Simulation summary

In32PoSe32S15 (space group Imm2) by HSEsol → volume 33 Å³/atom
VRuP2 (space group Pmc21) by r²SCAN → volume 13 Å³/atom
baddeleyite (ZrO₂), spin-paired calculation by r²SCAN0 → volume 12 Å³/atom; vs measured: ZrO2 (P21/c): volume 11.73 Å³/atom (298 K, diffraction)
cubic Ta₈KCs₁₅I₄₈ (space group F4̄3m, #216) by r²SCAN+rVV10 → volume 42 Å³/atom
cubic In₃Pu (space group Pm3̄m, #221) by r²SCAN → volume 25 Å³/atom
rhombohedral Ir₇CdMg₈F₄₈ (space group R3̄, #148) by r²SCAN → volume 13 Å³/atom
tetragonal GaTa₄Si (space group P4/nbm, #125) by r²SCAN → volume 16 Å³/atom
monoclinic Al₁₅CoCu₈O₃₂ (space group C2/m, #12) by r²SCAN+U → volume 9 Å³/atom
orthorhombic Al₂Zr (space group Cmmm, #65) by r²SCAN → volume 18 Å³/atom
La2Zn5In (space group Cmcm) by r²SCAN → volume 22 Å³/atom
schmitterite (UTeO₅) by HSE06+D3 → volume 15 Å³/atom; vs measured: volume 15.30 Å³/atom (diffraction)
monoclinic SnSc₂O₅ (space group C2/c, #15) by HSE06 → volume 13 Å³/atom